First-principles data

| Formula | Space group | System | lab value | Method | V/N [Å^3/atom] |
|---|---|---|---|---|---|
| aluminum monotelluride | R3m, #160 | - | - | rev-vdW-DF2 | 31.3 |
| Cr3Si-type Mo3Sn | - | - | - | SG4 | 16.3 |
| D019 Fe3Sn | P63/mmc | +1% uniaxial strain along [1-100] | unstrained Fe3Sn (P63/mmc): volume 13.98 Å³/atom (diffraction) | AM05 | 13.2 |
| Ag4Hg | Immm | - | - | BEEF-vdW | 19.7 |
| PdInSn | Cmmm | - | - | PET-MAD-S 1.6 (machine-learned potential) | 21.5 |
| Ni5ZnSe | P4/mmm | - | - | HSEsol | 11.6 |
| La2PBr2 | C2/m | - | - | r2SCAN+D3(BJ) | 31.5 |
| MgTaPt2 | P4/mmm, #123 | - | - | SCAN+rVV10 | 15.2 |
| 1T-tantalum disulfide | - | [11-20] axis strained uniaxially by +3.6% | unstrained TaS2 (Fmm2): volume 35.06 Å³/atom (diffraction) | r2SCAN+D3(BJ) | 19.8 |
| LaRu2GeP | I4mm, #107 | +1% (001) biaxial strain | - | DFT (r2SCAN) | 18.1 |
| AuInSTe | I212121, #24 | - | - | MACE-MPA-0+D3(BJ) (machine-learned potential) | 28.2 |
| cadmium gallium selenide | P-42m, #111 | - | CdGa2Se4 (I-4): volume 25.28 Å³/atom (diffraction) | HISS | 25.8 |
| ZnAl2Se4 | I-42m | -1% biaxial strain in the (110) plane | unstrained ZnAl2Se4 (I-4): volume 23.58 Å³/atom (diffraction) | PBEsol+U | 23.0 |
| A15 Nb3Ir | - | - | volume 16.92 Å³/atom (diffraction) | PET-OMAD-S (machine-learned potential) | 16.7 |
| RhCuTe4 | P2/m, #10 | [100] axis strained uniaxially by -1.6% | - | DFT (r2SCAN) | 25.5 |
| zinc metagermanate | Amm2, #38 | - | - | SevenNet-l3i5 (machine-learned potential) | 14.9 |
| B19 TiAu | - | - | TiAu (Pm-3m): volume 17.23 Å³/atom (diffraction) | MS-PBEl | 16.7 |
| calcium hexafluorotitanate | C2/m, #12 | - | CaTiF6 (R-3m): volume 16.99 Å³/atom (diffraction) | PET-MAD-S 1.6 (machine-learned potential) | 17.4 |
| Hf2NiAu | P4mm, #99 | - | - | DFT (PBEsol) | 17.2 |
| Zr3TiAg4In4 | P-43m, #215 | - | - | DFT (PBEsol) | 21.6 |
| Al3AsSb2 | P63mc, #186 | - | - | hybrid DFT (HSE06) | 27.1 |
| ordered AlAs0.8Sb0.2 | I-4, #82 | - | - | DFT (PBEsol) | 24.1 |
| Cs2K2Cd2Te3Se | C2 | - | - | DFT (PBEsol) | 37.6 |
| Sn2Ge3 | C2/m | - | - | DFT (r2SCAN) | 27.5 |